DFT results

## gallium monoarsenide in Cmc21
DFT-LDA results
atomic volume: 22 Å³ per atom
experiment: GaAs (F-43m): volume = 22.59 Å³/atom (diffraction)

## YSc2In3N6 in C2/m
SevenNet-l3i5+D3(BJ) (machine-learned potential) results
atomic volume: 13 Å³ per atom

## Ga4TeSSe2 in P3m1
MACE-MPA-0+D3(BJ) (machine-learned potential) results
atomic volume: 25 Å³ per atom

## rock-salt HfN in Fm-3m
SevenNet-0 (machine-learned potential) results
atomic volume: 12 Å³ per atom
experiment: volume = 11.53 Å³/atom (diffraction)

## Na4ClF3 in Pm-3m
DFT (PBE) results
atomic volume: 16 Å³ per atom

## ordered FeGe0.5Si0.5 in P21
PET-OMat-S (machine-learned potential) results
atomic volume: 12 Å³ per atom

## Fe3CoNi3 in Imm2
MEAM (force field) results
atomic volume: 11 Å³ per atom

## SnGeSi2O8 in P1
rSCAN results
atomic volume: 17 Å³ per atom

## HfSnSeS3 in C2/m
r2SCAN+D3(BJ) results
atomic volume: 24 Å³ per atom

## Ba2ZrSi2O8 in P4bm
DFT-LDA results
atomic volume: 15 Å³ per atom

## parascandolaite (potassium trifluoromagnesate)
PET-OMat-S+D3(BJ) (machine-learned potential) results
atomic volume: 13 Å³ per atom
experiment: volume = 12.70 Å³/atom (diffraction)

## Hg2Mg5ZnS4Se4 in Imm2
MACE-MPA-0 (machine-learned potential) results
atomic volume: 26 Å³ per atom

## HfTiSi4 in F222
DFT (PBEsol) results
atomic volume: 15 Å³ per atom

## AuCuSn2 in P-6m2
MACE-MPA-0 (machine-learned potential) results
atomic volume: 22 Å³ per atom

## Ti3GaO6 in R3
DFT (PBEsol) results
atomic volume: 10 Å³ per atom

## Au2WS4 in P-42m
MACE-MPA-0+D3(BJ) (machine-learned potential) results
atomic volume: 22 Å³ per atom